crystal  symmetry  system  method  cell volume per atom [Å3/atom]  measured
Al2Te5  I4/m, no. 87  -  r²SCAN+rVV10  31.8  -
YNbN2  P63/mmc  -  r2SCAN meta-GGA  12.2  -
ZrNb3O6  R-3, no. 148  -  DFT (PBE)  14.3  -
Tl2NiPdF6  Fm-3m, no. 225  -  DFT (PBE)  15.3  -
RbAcSiSe4  P2_1, no. 4  -  r²SCAN+rVV10  30.7  -
Hg2MnF6  I4/m, no. 87  -  r²SCAN+U  21.2  -
TlNbO4  C2/c, no. 15  -  r2SCAN meta-GGA  12.4  -
thortveitite-type indium disilicate  -  -  r2SCAN meta-GGA  12.0  volume 11.89 Å³/atom (300 K, diffraction)
Sr3Bi2Si3O12  P-3, no. 147  -  HSEsol  14.7  -
Y2CAs  I-42d  -  r2SCAN meta-GGA  19.4  -
lithium ferrite (LiFe5O8)  F-43m, no. 216  -  r2SCAN meta-GGA  10.4  LiFe5O8 (P4332): volume 10.28 Å³/atom (diffraction)
Ruddlesden-Popper La2CoO4  I4/mmm, no. 139  -  r²SCAN+U  13.7  La2CoO4 (Cmce): volume 13.50 Å³/atom (diffraction)
Rb2NiPdF6  P63/mmc  -  r²SCAN+U  15.2  -
silver(III) oxide (Ag2O3)  Fdd2, no. 43  nonmagnetic calculation  DFT (PBE)  13.2  Ag2O3 (Fdd2): volume 12.36 Å³/atom (diffraction)
Ba3SrAl8O16  P312, no. 149  -  r2SCAN meta-GGA  14.7  -
Eu2C6SF  P3m1, no. 156  -  r2SCAN meta-GGA  13.5  -
MnSnF6  R-3, no. 148  -  r²SCAN+U+rVV10  13.6  volume 14.93 Å³/atom (diffraction)
magnesium selenite (MgSeO3)  Pnma, no. 62  -  DFT (PBE)  11.8  -
Ba2Mg4PtZn3  P4mm, no. 99  -  r2SCAN meta-GGA  25.1  -
NaAuF4  Pcca  -  r2SCAN meta-GGA  14.3  NaAuF4 (I4/mcm): volume 13.90 Å³/atom (diffraction)
CaIrO4  Fdd2, no. 43  -  r2SCAN meta-GGA  12.5  -
W4NiSi3  I4/mcm  -  r2SCAN meta-GGA  13.6  -
ordered Cs1.5K0.5S  Imm2, no. 44  -  r2SCAN meta-GGA  60.1  -
LiIrGa3  R-3m, no. 166  -  DFT (PBE)  19.7  -
potassium hexafluoroniobate (KNbF6)  F-43m, no. 216  -  PBE0  20.9  KNbF6 (P-4c2): volume 16.85 Å³/atom (diffraction)
filled skutterudite YFe4P12  -  -  r2SCAN meta-GGA  13.7  -
silicon dicarbodiimide (Si(CN2)2)  P-4n2, no. 118  -  DFT (PBE)  20.2  -
Li4CdIrO6  C2  -  r2SCAN meta-GGA  10.0  -
Na2NiO2  I4/mmm, no. 139  -  r²SCAN+rVV10  13.6  Na2NiO2 (Cmc21): volume 11.84 Å³/atom (diffraction)
LiAg3Mn2O6  C2/m  -  DFT (PBE)  11.7  -
NaZnN  Cmme, no. 67  -  r²SCANh  14.9  -
TiCCl4F4  P-1  -  r2SCAN meta-GGA  20.7  -